DFT results

| formula | symmetry | case | theory | remark | result | lab value |
|---|---|---|---|---|---|---|
| Hf1 O6 Ti2 | C2 | - | DFT (PBEsol) | doubtful | lattice parameter b 5.726 Å; lattice constant c 6.385 Å | - |
| TiF2Cl2 | Cmmm | -0.5% biaxial strain in the (010) plane | DFT-LDA | doubtful | harmonic average of the effective mass of holes over crystal directions 1.414 m_0 | - |
| Cu1 Se2 Y1 | P21/c | +3% (100) biaxial strain, out-of-plane dimension fixed | DFT (PBEsol) | - | harmonic average of the effective mass of holes over crystal directions 0.275 m_0; energy relative to the unstrained structure 19.00 meV/atom; mean biaxial stress (tension positive) 4.746 GPa | - |
| C4 Si1 | R3m | - | DFT (PBE) | - | theoretical density 3.322 g/cc; mean NN distance 1.618 Å; cell parameter a 2.777 Å; lattice constant c 34.18 Å; mean Si-site bond distance (CN = 4) 1.796 Å | - |
| Ga1 Se1 | - | 2D sheet | DFT (PBEsol) | without LO-TO splitting | highest optical phonon frequency at Γ 306 cm⁻¹ | - |
| Cs2 S1 | P63/mmc | - | PBE+D3 | - | E_f -1.09 eV atom⁻¹ | Cs2 S1 (Pnma): formation enthalpy = -359.8 kJ/mol (298.15 K, National Bureau of Standards evaluated thermochemical table) |
| hexagonal Na3Sb | P63/mmc | - | DFT-LDA | - | bulk elastic modulus 23 GPa | - |
| Ge1 O2 Sn1 | Cmc21 | at a pressure of 1 GPa | rev-vdW-DF2 | - | harmonic average of the effective mass of holes over crystal directions 1.024 m_0 | - |
| Ba1 O3 Ti1 | Pm-3m | same cell size and shape as PbTiO3 | DFT (PBEsol) | doubtful | lowest optical-branch frequency at the BZ center (negative for an imaginary mode) -64.29 cm⁻¹ | - |
| AuO2 | P42/mnm | - | r2SCAN meta-GGA | doubtful: it includes the strain energy of another functional's geometry | E_f 0.07 eV atom⁻¹ | - |
| Mo1 S1 Te1 | - | 2D sheet, under an in-plane biaxial strain of -1.5% | Stillinger-Weber (force field) | without LO-TO splitting | highest optical phonon frequency at Γ 487 cm⁻¹ | - |
| Cs2O6IBr | Cm | - | revPBE+D3(BJ) | - | bulk elastic modulus 21 GPa | - |